HSE06+D3(BJ) run on InGaS₃ (indium gallium sulfide) [Cmc2₁] finished: theoretical E_g = 2.8 eV; vs experiment: InGaS3 (P61): band gap = 2.73 eV (imaging spectroscopic ellipsometry)